Calculated properties

InAlPAs (space group Pmm2) was studied in PBEsol (remark: without LO-TO splitting), where its highest Γ-point phonon frequency equals 399 cm^-1.

Within MACE-MPA-0 (machine-learned potential), Hf2PbSiO8 (space group I-4m2, #119) (remark: without LO-TO splitting) is found to have a highest Γ-point phonon frequency of 897 cm^-1.

Within PBEsol, HfPtSi (space group F-43m, #216) (lattice parameters set to HfNiSi values) (remark: without LO-TO splitting) is found to have a highest Γ-point phonon frequency of 352 cm^-1.

Within PBE, titanium nitride (TiN) (space group Fm-3m, #225) (lattice parameters set to HfN values) (remark: without LO-TO splitting) is found to have a highest Γ-point phonon frequency of 292 cm^-1.

Within PBEsol, AlIn2GaAs4 (space group P-42m, #111) (+1.6% uniaxial strain parallel to [001]) (remark: without LO-TO splitting) is found to have a highest Γ-point phonon frequency of 332 cm^-1.

Within SevenNet-l3i5+D3(BJ) (machine-learned potential), MgCdHf2O6 (space group R3, #146) (remark: without LO-TO splitting) is found to have a highest Γ-point phonon frequency of 660 cm^-1.

Within SevenNet-0 (machine-learned potential), Li2TaSbO6 (space group R-3) (remark: without LO-TO splitting) is found to have a highest Γ-point phonon frequency of 816 cm^-1.

Within PBEsol, wurtzite ZnS (space group P63mc) (+2.4% uniaxial strain along [11-20], other dimensions held) (remark: without LO-TO splitting) is found to have a highest Γ-point phonon frequency of 328 cm^-1. As measured, unstrained ZnS (F-43m) has a highest zone-centre phonon of 277 cm⁻¹ (Raman scattering at room temperature).